According to r²SCAN+U, Bi₁₇W₃O₃₃ (P1, triclinic) has a bulk modulus B0 of 47 GPa.
At the r²SCAN+rVV10 level, a (213)-oriented MnGeSb₂ surface (I4̄2d, tetragonal) (remark: may be polar) shows a surface energy σ of 0.75 J m⁻².
At the r²SCAN level, LaNb3Ga2B4 (Pmmm) shows a calculated Eg of 0.00 eV.
At the r²SCAN+U level, Cu₃WO₅ (Pc, monoclinic) shows a mass density of 6.31 g/cm^3 and a decomposition energy (negative if stable) of 69 meV per atom.
At the r²SCAN+U level, LiFeP₂O₇ (C2, monoclinic) shows a volume of 12.1 Å³/atom. In experiments on LiFeP2O7 (P21), the volume is 11.60 Å³/atom (diffraction).
At the r²SCAN level, Mg₄VO₅ (I4/mmm, tetragonal) shows a net spin moment of 0.00 μ_B/atom.
At the rev-vdW-DF2 level, Sb₄Te₂S (R3̄m, rhombohedral) shows a formation enthalpy of -0.12 eV/atom.
At the r²SCAN level, LuCoC (P2₁/c, monoclinic) shows a modulus of rigidity (G) of 37 GPa and an E of 100 GPa.
At the r²SCAN level, La₅Rh₃Se₂ (P3̄m1, trigonal) shows a net spin moment of 0.00 μ_B/atom.
According to r²SCAN+rVV10, Bi₂O₂(SO₃) (Pnma, orthorhombic) has a volume of 13.9 Å³/atom.
At the r²SCAN level, Ti₂SiN₄ (P4̄2m, tetragonal) shows a formation enthalpy of -1.21 eV/atom.
According to r²SCAN, ScIrH₆ (R3̄m, rhombohedral) has a volume of 7.6 Å³/atom.
At the r²SCAN level, Zr₂Ti₂N₃ (C2/m, monoclinic) shows a calculated Eg of 0.00 eV.
At the PBEsol+DMFT at 600 K with a fixed double counting, paramagnetic level, Mn2Al9 (P21/c) (double counting: fixed, bands: pbesol, kelvin: 600) shows a DMFT-calculated electronic gap of the paramagnet of 0.0 eV, a m*/m_band (DMFT) of 1.32, a γ_DMFT per f.u. of 17.7 mJ/(mol K²), a largest long-lived local moment along one axis in paramagnetic DMFT of 0.46 μ_B and a largest DMFT instantaneous on-site magnetic moment (z component) of 1.97 μ_B.
According to r²SCAN+U, CoCrMoO₄ (Imma, orthorhombic) has a mass density of 5.73 g/cm^3 and a decomposition energy (negative if stable) of 18 meV per atom.
At the r²SCAN with spin-orbit coupling in second variation level, Fe₃Bi (P6₃/mmc, hexagonal) shows an orbital magnetic moment of the most magnetic atom (r2SCAN) of 0.074 μ_B.